DFT results

Calculations on tetragonal scheelite KO4I with r2SCAN (remark: doubtful) yield a calculated widest gap near the Fermi level of 3.135 eV.
Calculations on vanadium replacing zirconium in zirconium trisulphide (P2_1/m, monoclinic) (25% V-doped, under +2% (001) epitaxial strain) with HSE06 yield a calculated widest gap near the Fermi level of 1.750 eV, a calculated gap between filled and empty levels of 1.750 eV, a net spin moment of the cell of 1 μB and a largest spin moment on one atom of 1.528 μB. In experiments on undoped ZrS3 (ZrSe3 type, P21/m), the optical gap is 2.2 eV (optical absorption).
Calculations on a neutral sulfur antisite on the selenium site (S_Se) (site 2 of 3) in ordered InSe0.5S0.5 (Cm, monoclinic) (cell size N_atoms = 36) with HSE06@PBE yield a calculated widest gap near the Fermi level of 1.087 eV and a calculated gap between filled and empty levels of 1.087 eV.
With PBE, we obtain for the neutral carbon interstitial (C_i) in Lu2MnS4 (Fd-3m, cubic) (cell size N_atoms = 28) a calculated widest gap near the Fermi level of 0.610 eV and a calculated gap between filled and empty levels of 0.610 eV.
Calculations on Y substituting for Ba in cubic BaSnO3 (Pm-3m) (1 in 7) with mBJ yield a calculated widest gap near the Fermi level of 2.558 eV and a calculated gap between filled and empty levels of 0.000 eV. As measured, undoped BaSnO3 (cubic perovskite, Pm-3m) has a band gap of 2.99 eV (single crystal, 297 K, indirect, optical transmission).
With HSE06@PBE, we obtain for cubic BAs (F-43m) a calculated widest gap near the Fermi level of 1.834 eV and a calculated gap between filled and empty levels of 1.834 eV. Experimentally, it has a band gap of 1.82 eV (zincblende).
With PBEsol, we obtain for dolomite-type MgCdC2O6 (R-3) a calculated widest gap near the Fermi level of 3.392 eV and a calculated gap between filled and empty levels of 3.392 eV.
Calculations on a neutral selenium vacancy (V_Se) (site 1 of 4) in WMo3S4Se4 (P3m1, trigonal) (cell size N_atoms = 36) with HSE06@PBE yield a calculated widest gap near the Fermi level of 0.799 eV and a calculated gap between filled and empty levels of 0.799 eV.
With LDA, we obtain for 2H-WS2 (P63/mmc) (under +2.4% of biaxial strain in the (0001) plane) a calculated widest gap near the Fermi level of 0.734 eV and a calculated gap between filled and empty levels of 0.734 eV. In the lab, WS2 (layered van der Waals crystal, P63/mmc) shows a band gap of 1.4 eV (300 K, ionic liquid-gated ambipolar transistor transfer curves).
Calculations on NaGe3P3 (Pmc2_1, orthorhombic) with HSE06@PBE yield a calculated widest gap near the Fermi level of 1.625 eV and a calculated gap between filled and empty levels of 1.625 eV. Measurements on it find a band gap of 2.06 eV (powder, diffuse reflectance).
With HSE06@PBE, we obtain for a neutral nitrogen antisite on the aluminum site (N_Al) in 2H-aluminium nitride (cell size N_atoms = 36) (remark: doubtful) a calculated widest gap near the Fermi level of 2.069 eV. Measurements on undoped AlN (2H wurtzite, P63mc) find a band gap of 6.3 eV (direct).
With HSE06, we obtain for bismuth replacing lead (Bi_Pb) (4-fold site) in Pb3ZrTi2O9 (Pm, monoclinic) (1 out of 6) a calculated widest gap near the Fermi level of 3.021 eV and a calculated gap between filled and empty levels of 0.000 eV.
Calculations on a neutral Te vacancy (site 5 of 9) in a sheet of Bi5SbTe9 (30-atom cell) with HSE06@PBE yield a calculated widest gap near the Fermi level of 1.009 eV and a calculated gap between filled and empty levels of 1.009 eV.
Calculations on ordered Mg0.5Zn0.5O (R3m, rhombohedral) (biaxially strained by +3% in the (0001) plane ({111} in cubic notation)) with PBE yield a calculated widest gap near the Fermi level of 1.573 eV and a calculated gap between filled and empty levels of 1.573 eV. As measured, Mg0.5Zn0.5O (alloy) has a band gap of 4.5 eV (film).
With HSE03, we obtain for Mg6SnZnO8 (C2/m, monoclinic) a calculated widest gap near the Fermi level of 2.604 eV and a calculated gap between filled and empty levels of 2.604 eV.
Calculations on indium replacing magnesium (In_Mg) in wurtzite-derived magnesium germanium nitride (1 out of 8) with r2SCAN+D3(BJ) yield a calculated widest gap near the Fermi level of 2.948 eV and a calculated gap between filled and empty levels of 0.000 eV. In experiments on MgGeN2 (Pna21), the band gap is 4.28 eV (film, optical transmittance).
Calculations on As2Si3O9 (P6_3/m, hexagonal) with HSE06@PBE yield a calculated widest gap near the Fermi level of 6.351 eV and a calculated gap between filled and empty levels of 6.351 eV.
With HSE06@PBE, we obtain for a neutral gallium antisite on the aluminum site (Ga_Al) in GaZnAlO4 (R3m, rhombohedral) (cell size N_atoms = 28) a calculated widest gap near the Fermi level of 3.726 eV and a calculated gap between filled and empty levels of 3.726 eV.
With PBE, we obtain for carbon replacing nitrogen (C_N) (site 2 of 6) in InGa2N3 (P3m1, trigonal) (1 out of 18) a calculated widest gap near the Fermi level of 0.320 eV and a calculated gap between filled and empty levels of 0.000 eV.
Calculations on a neutral selenium vacancy (V_Se) (next to 2 Ti and 1 Zr) in a sheet of ZrTiSnSe6 (cell size N_atoms = 27) with LDA yield a calculated widest gap near the Fermi level of 0.233 eV and a calculated gap between filled and empty levels of 0.000 eV.
With HSE06, we obtain for indium replacing lead (In_Pb) in nadorite (PbSbO2Cl) (1 out of 6) (remark: doubtful) a calculated widest gap near the Fermi level of 1.424 eV.
With r2SCAN+rVV10, we obtain for Pb substituting for Sb (site 1 of 2) in GeSb2S4 (R3m) (1 in 8) a calculated widest gap near the Fermi level of 0.277 eV and a calculated gap between filled and empty levels of 0.000 eV.
With PBE, we obtain for ZrSn3S8 (R-3m, rhombohedral) a calculated widest gap near the Fermi level of 0.604 eV and a calculated gap between filled and empty levels of 0.604 eV.
With r2SCAN, we obtain for Ga4ScAlN6 (Cm) a calculated widest gap near the Fermi level of 2.837 eV and a calculated gap between filled and empty levels of 2.837 eV.
Calculations on a neutral strontium vacancy (V_Sr) in tetragonal strontium nickel molybdate (cell size N_atoms = 40) with r2SCAN yield a calculated widest gap near the Fermi level of 1.194 eV and a calculated gap between filled and empty levels of 0.000 eV. As measured, Sr2NiMoO6 (I4/m) has a band gap of 2.1 eV (nanostructure, optical absorption).
Calculations on Mg2GeSiN4 (Pc) with revPBE+D3(BJ) yield a calculated widest gap near the Fermi level of 3.293 eV and a calculated gap between filled and empty levels of 3.293 eV.
Calculations on Fe substituting for Ru in FeSi-type RuSi (P213) (1 in 32) with HSEsol (remark: doubtful: the step to a band edge, which was taken from another method's bands, may not hold here) yield a calculated widest gap near the Fermi level of 0.920 eV and a calculated gap between filled and empty levels of 0.920 eV. When undoped RuSi (P213) is measured, the band gap is 0.26 eV (electrical transport).
With TASK, we obtain for GaAlO3 (Cm) a calculated widest gap near the Fermi level of 4.702 eV and a calculated gap between filled and empty levels of 4.702 eV. Measurements on GaAlO3 (alloy, R-3c) find a band gap of 6.45 eV (film, XPS energy-loss onset).
Calculations on silicon replacing aluminum (Si_Al) (site 2 of 3) in ordered In0.5Al0.5N (Cm, monoclinic) (dopant: Si, 16.7%) with LDA yield a calculated widest gap near the Fermi level of 1.016 eV and a calculated gap between filled and empty levels of 0.000 eV. Experiment gives In0.5Al0.5N (alloy, wurtzite, P63mc) an optical gap of 2.56 eV (film, sputtered on sapphire, degenerate n-type 10^20-10^21 cm-3, Burstein-Moss shifted).
Calculations on bismuth replacing germanium (Bi_Ge) in ordered Ge0.5Si0.5O2 (C222_1, orthorhombic) (1 out of 4) with PBEsol yield a calculated widest gap near the Fermi level of 3.170 eV and a calculated gap between filled and empty levels of 0.377 eV.
With PBE+D3(BJ), we obtain for ordered W0.75Mo0.25S2 (P-6m2, hexagonal) a calculated widest gap near the Fermi level of 0.822 eV and a calculated gap between filled and empty levels of 0.822 eV. In the lab, W0.75Mo0.25S2 (alloy, P63/mmc) shows an optical gap of 1.9 eV (1 layer, reflectance contrast at room temperature).
With LDA, we obtain for lead replacing scandium (Pb_Sc) in scandium sesquioxide (R-3c, rhombohedral) (dopant: Pb, 25%) a calculated widest gap near the Fermi level of 2.746 eV and a calculated gap between filled and empty levels of 0.000 eV. In the lab, undoped Sc2O3 (bixbyite, Ia-3) shows a band gap of 6.3 eV.